Calculated properties

formula; space group; case; theory; remark; result; expt.
N3TaTi2; R32, No. 155; -; HSE06; doubtful: it includes the strain energy of another functional's geometry; ΔH_f -1.38 eV/atom; -
AlLu2Si2; Immm, No. 71; -; HSE06; -; volume per atom 19.1 Å³ per atom; volume 19.07 Å³/atom (diffraction)
AsIn4N2P; I-4, No. 82; +1.5% biaxial strain in the (001) plane; r2SCAN; -; "length of lattice vector a 5.612 angstrom; c-axis lattice parameter 10.54 angstrom; density ρ 5.932 g/cc; mean nearest-neighbour distance 2.298 angstrom; shortest In nearest-neighbour distance 2.199 angstrom; maximum first-shell bond length around indium 2.205 angstrom"; -
NbPdTa2; P4/mmm, No. 123; -; r2SCAN-L; -; "DOS within ~0.2 eV of E_F 0.957 states/eV per atom; ⟨v_F⟩ 3.646 10⁵ m/s"; -
InMgZr2; P4/mmm, No. 123; -; HSE06; -; "elastic stiffness constant C13 60.99 GPa; elastic stiffness constant C33 99.54 GPa; elastic stiffness constant C44 70.37 GPa; Poisson's ratio ν_H in the Hill approximation 0.298"; -
BeMg3SeS3; Cm; -; r2SCAN+D3(BJ); -; calculated band-gap energy 3.51 eV; -
NiRhY; Imma, No. 74; -; PET-OMat-S (machine-learned potential); -; compression modulus 130 GPa; -
CdK2MgP2; P-4m2, No. 115; -; r2SCAN; -; calculated direct gap E_g,dir 1.456 eV; -
Al2HfN; Immm, No. 71; -; PBEsol; -; wavenumber of the lowest-lying optical phonon at the Brillouin zone centre (negative if imaginary) 170.4 1/cm; -
Mn2Sn2Sr; I4/mmm, No. 139; -; HSE06; doubtful: the cell is unstable against strain in DFT; "arithmetic mean of the Voigt and Reuss shear moduli 30.49 GPa; Young's modulus E in the Hill approximation 75.39 GPa; Poisson's ratio ν_H in the Hill approximation 0.236; polycrystalline longitudinal sound velocity 3.989 km/s; transverse elastic wave velocity in the polycrystal 2.344 km/s; Debye temperature Θ_D from the average sound velocity 261.0 K"; -
HfMoS8W2; P3m1, No. 156; -; rVV10; -; "elastic stiffness constant C44 10.00 GPa; Poisson's ratio ν_H in the Hill approximation 0.272"; -
MgSi2; R-3m; -; PBEsol; -; "in-plane ρ_0 × λ (⊥ c) 20.88 10⁻¹⁶ Ω m²; ρ_0λ along c 10.74 10⁻¹⁶ Ω m²"; -
BaCaF8Sn; Cm, No. 8; -; MS1; -; ΔH_f -3.28 eV/atom; -
chalcopyrite CuGaS2; -; -; r2SCAN; -; calculated direct gap E_g,dir 1.252 eV; band gap 2.53 eV (with an exciton binding energy of 29 meV added, extrapolated to 0 K, by photoluminescence, on a single crystal)
Ti3Ag; P63/mmc; -; HSE06; doubtful: the cell and its end members may not have kept one structure; ΔE_mix vs. P63/mmc Ti and P63/mmc Ag 198.0 meV atom⁻¹; -
SeTe6Zn7; R3m, No. 160; -; r2SCAN; -; "wavenumber of the lowest-lying optical phonon at the Brillouin zone centre (negative if imaginary) 24.62 1/cm; isotropic average of the lattice thermal conductivity tensor at 300 K 10.74 W/(m K); lattice thermal conductivity κ_⊥ (normal to c) at 300 K 10.99 W/(m K); c-axis κ_lat at 300 K 10.24 W/(m K); average lattice thermal conductivity of the isotopically pure crystal at 300 K 11.09 W/(m K)"; -
CaGaRh2Si; I4mm, No. 107; -; HSE06; without LO-TO splitting; maximum zone-center phonon frequency (no LO-TO splitting) 374 1/cm; -
HfO3Pb; R3c, No. 161; -; revTPSS; doubtful: it includes the strain energy of another functional's geometry; ΔH_f -2.58 eV/atom; -
CsLu2O4Rb; P-6m2, No. 187; -; N12; doubtful: it includes the strain energy of another functional's geometry; ΔH_f -2.58 eV/atom; -
Fr4SeS5; Cm; -; rMS-RPBEl; -; volume per atom 43.2 Å³ per atom; -
CuSnY; P63mc, No. 186; -; r2SCAN; -; wavenumber of the lowest-lying optical phonon at the Brillouin zone centre (negative if imaginary) 101.2 1/cm; -
BeCaP4SiSn; I-4, No. 82; -; PBEsol; -; volume per atom 21.8 Å³ per atom; -
Li2YLuS4; I-4m2; -; SCAN+rVV10; -; volume per atom 19.6 Å³ per atom; -
Fe5In; P-3m1; -; PBEsol; -; "transverse elastic wave velocity in the polycrystal 2.756 km/s; Debye temperature Θ_D from the average sound velocity 396.2 K"; -
LiNSTh; R-3m, No. 166; on the lattice of LiThNSe; HSEsol+SOC; -; calculated band-gap energy 2.64 eV; -
Ag4Cd2SSe7Si2; Pm, No. 6; -; LAK; doubtful: it includes the strain energy of another functional's geometry; energy of mixing ΔE_mix (reference states: Ag2CdSiS4 and Ag2CdSiSe4, both in space group Pmn21) -0.887 meV atom⁻¹; -
AlO3Sc; P21/m, No. 11; -1.5% biaxial strain in the (100) plane; PBEsol; without LO-TO splitting; maximum zone-center phonon frequency (no LO-TO splitting) 804 1/cm; -
GaH3; Immm; -; rev-vdW-DF2; -; "DOS within ~0.2 eV of E_F 0.177 states/eV per atom; ⟨v_F⟩ 4.319 10⁵ m/s"; -
AgAlHfPd; F-43m, No. 216; -; HISS; -; volume per atom 16.9 Å³ per atom; -
δ-HfN; -; +0.8% uniaxial strain along [111]; r2SCAN+SOC; -; volume per atom 11.6 Å³ per atom; unstrained HfN (Fm-3m): volume 11.53 Å³/atom (diffraction)
AlAsInP; R3m, No. 160; -0.5% biaxial strain in the (0001) plane; PBEsol; -; "E(ε) − E(0) 0.578 meV atom⁻¹; average of the two in-plane principal stresses (tension taken as positive) -0.751 GPa"; -
N2Ti3Zr; Amm2, No. 38; -; HSE06; -; ΔH_f -1.36 eV/atom; -